* CoNiSn (P3m1): PET-OMat-S (machine-learned potential) atomic volume 14 Å³/atom; vs measured: CoNiSn (P63/mmc): volume = 12.76 Å³/atom (diffraction)
* ordered Sn$_{0.3}$Ge$_{0.7}$ (R3m): PET-OMat-S (machine-learned potential) atomic volume 28 Å³/atom
* Li$_{2}$ZrTeO$_{6}$ (R3): LDA+SOC atomic volume 10 Å³/atom; vs measured: volume = 10.70 Å³/atom (diffraction)
* Sn$_{2}$N (I4$_{1}$/amd): PBE+D3(BJ) atomic volume 19 Å³/atom